Within r2SCAN, Reuss's bound at 300 K, AlB2-type ScB2 (P6/mmm, No. 191) is found to have a Reuss bulk modulus at 300 K by r2SCAN of 187.6 GPa. Experiment gives ScB2 (P6/mmm) a bulk modulus of 196 GPa (powder, high-pressure X-ray diffraction).
Lu2ZrO5 (Cmc21, No. 36) was studied in r2SCAN, Reuss's bound at 300 K, where its Reuss bulk modulus at 300 K by r2SCAN equals 153.4 GPa.
skutterudite EuFe4P12 was studied in r2SCAN, Reuss's bound at 300 K, where its Reuss bulk modulus at 300 K by r2SCAN equals 150.2 GPa.
9R-Si (R-3m, No. 166) was studied in r2SCAN, Reuss's bound at 300 K, where its Reuss bulk modulus at 300 K by r2SCAN equals 94.9 GPa. When Si (Fd-3m) is measured, the bulk modulus is 99 GPa (experimental reference value).
Within r2SCAN, Reuss's bound at 300 K, CaPd2As2 (I4/mmm, No. 139) is found to have a Reuss bulk modulus at 300 K by r2SCAN of 89.8 GPa.
Within r2SCAN, Reuss's bound at 300 K, Ta4Ru2C (Fd-3m, No. 227) is found to have a Reuss bulk modulus at 300 K by r2SCAN of 263.9 GPa.
Mg3Ta6O11 (P-3m1, No. 164) was studied in r2SCAN, Reuss's bound at 300 K, where its Reuss bulk modulus at 300 K by r2SCAN equals 197.7 GPa.
Within r2SCAN, Reuss's bound at 300 K, LaGeBO5 stillwellite (P31, No. 144) is found to have a Reuss bulk modulus at 300 K by r2SCAN of 138.2 GPa.
Ca3MgAl6O12 (R3m, No. 160) was studied in r2SCAN, Reuss's bound at 300 K, where its Reuss bulk modulus at 300 K by r2SCAN equals 52.4 GPa.
Ca3(BO3)2 (R-3c, No. 167) was studied in r2SCAN, Reuss's bound at 300 K, where its Reuss bulk modulus at 300 K by r2SCAN equals 78.9 GPa.
AlTiSbO6 (P42nm) was studied in r2SCAN, Reuss's bound at 300 K, where its Reuss bulk modulus at 300 K by r2SCAN equals 214.6 GPa.
Within r2SCAN, Reuss's bound at 300 K, SrBeSi (P63/mmc, No. 194) is found to have a Reuss bulk modulus at 300 K by r2SCAN of 56.5 GPa.
Within r2SCAN, Reuss's bound at 300 K, delafossite CuGaO2 is found to have a Reuss bulk modulus at 300 K by r2SCAN of 160.2 GPa. In the lab, it shows a bulk modulus of 202 GPa (delafossite, powder).
LuScO3 (R-3) was studied in r2SCAN, Reuss's bound at 300 K, where its Reuss bulk modulus at 300 K by r2SCAN equals 168.5 GPa.
Within r2SCAN+rVV10, Reuss's bound at 300 K, Fe3RuS8 (P2/m, No. 10) is found to have a Reuss bulk modulus at 300 K by r2SCAN of 156.8 GPa.
Within r2SCAN, Reuss's bound at 300 K, zinc-blende CoSe is found to have a Reuss bulk modulus at 300 K by r2SCAN of 60.0 GPa.
orthorhombic PrScO3 was studied in r2SCAN, Reuss's bound at 300 K, where its Reuss bulk modulus at 300 K by r2SCAN equals 164.9 GPa.
Cu3Ga (P63/mmc) was studied in r2SCAN, Reuss's bound at 300 K, where its Reuss bulk modulus at 300 K by r2SCAN equals 138.1 GPa.
Within r2SCAN, Reuss's bound at 300 K, CuBe3AlO5 (R3m, No. 160) is found to have a Reuss bulk modulus at 300 K by r2SCAN of 199.0 GPa.
Al2GeTe (I-42d, No. 122) was studied in r2SCAN+rVV10, Reuss's bound at 300 K, where its Reuss bulk modulus at 300 K by r2SCAN equals 55.8 GPa.
Within r2SCAN, Reuss's bound at 300 K, CoAlO3 (R3c, No. 161) is found to have a Reuss bulk modulus at 300 K by r2SCAN of 254.5 GPa.
Within r2SCAN, Reuss's bound at 300 K, spinel MgGa2O4 (Fd-3m) is found to have a Reuss bulk modulus at 300 K by r2SCAN of 178.7 GPa. In the lab, it shows a bulk modulus of 192 GPa (spinel, single crystal, 298 K, calculated from measured stiffnesses).
SnONH (C2/m, No. 12) was studied in r2SCAN+rVV10, Reuss's bound at 300 K, where its Reuss bulk modulus at 300 K by r2SCAN equals 69.2 GPa.
thiogallate-type CdAl2S4 was studied in r2SCAN, Reuss's bound at 300 K, where its Reuss bulk modulus at 300 K by r2SCAN equals 42.8 GPa. In experiments on it, the bulk modulus is 41.2 GPa (powder, 300 K, synchrotron X-ray diffraction in a diamond anvil cell).